Simulation summary

Al3Sc2N5 (Imm2, No. 44), carbon on the nitrogen site (next to 4 Al), 1/25 substitution
functional: HSE06 hybrid DFT
remark: doubtful
theoretical widest gap near the Fermi level: 1.666 eV

Zn7SSe6 (Imm2, No. 44), neutral selenium vacancy (site 3 of 3), supercell of 28 atoms
functional: r²SCAN+D4
theoretical widest gap near the Fermi level: 1.841 eV
theoretical gap between filled and empty levels: 1.841 eV

Sn5S6Se4 (Cm, No. 8)
functional: HSE06+D3(BJ)
theoretical widest gap near the Fermi level: 1.553 eV
theoretical gap between filled and empty levels: 1.553 eV
observed: SnS1.2Se0.8 (alloy, P-3m1): optical gap = 1.71 eV (300 K, piezoreflectance)

Hf4ZrS6Se4 (P3m1), As substituting for Se (site 2 of 4), 1 in 12
functional: HSE06+D3(BJ)
theoretical widest gap near the Fermi level: 0.700 eV
theoretical gap between filled and empty levels: 0.000 eV

Ga2SiS (I-42d, No. 122), indium on the gallium site, 1/20 substitution
functional: HISS
theoretical widest gap near the Fermi level: 2.337 eV
theoretical gap between filled and empty levels: 2.337 eV

FeLa2LiO6 (R-3, No. 148), gold on the iron site, 1/4 substitution
functional: r²SCAN0
remark: not the ground state
theoretical widest gap near the Fermi level: 3.388 eV
theoretical gap between filled and empty levels: 3.388 eV
net spin moment of the cell: 9 μB
largest spin moment on one atom: 2.857 μB

Zn4HgTe5 (I-4m2, No. 119)
functional: r2SCAN meta-GGA
theoretical widest gap near the Fermi level: 1.135 eV
theoretical gap between filled and empty levels: 1.135 eV

Ag2MnF6 (C2/m), O substituting for F (site 2 of 2), 8.33% O
functional: HSE06 hybrid DFT
remark: doubtful
theoretical widest gap near the Fermi level: 1.299 eV

ferroelectric LN (R3c, No. 161)
functional: r²SCAN+D3(BJ)
theoretical widest gap near the Fermi level: 4.026 eV
theoretical gap between filled and empty levels: 4.026 eV
observed: optical gap = 3.7 eV (298 K)

Sn2Hf2S5Se3 (P3m1, No. 156), arsenic on the sulfur site (site 4 of 5), 1/15 substitution
functional: r²SCAN0
remark: doubtful
theoretical widest gap near the Fermi level: 1.265 eV
net spin moment of the cell: 0.000 μB
largest spin moment on one atom: 0.100 μB

SnMn2MgO6 (R3, No. 146), neutral tin on the manganese site (site 1 of 2), supercell of 40 atoms
functional: DFT-LDA
theoretical widest gap near the Fermi level: 0.789 eV
theoretical gap between filled and empty levels: 0.194 eV

Al5InAs2Sb4 (P3m1, No. 156)
functional: r2SCAN meta-GGA
theoretical widest gap near the Fermi level: 0.332 eV
theoretical gap between filled and empty levels: 0.332 eV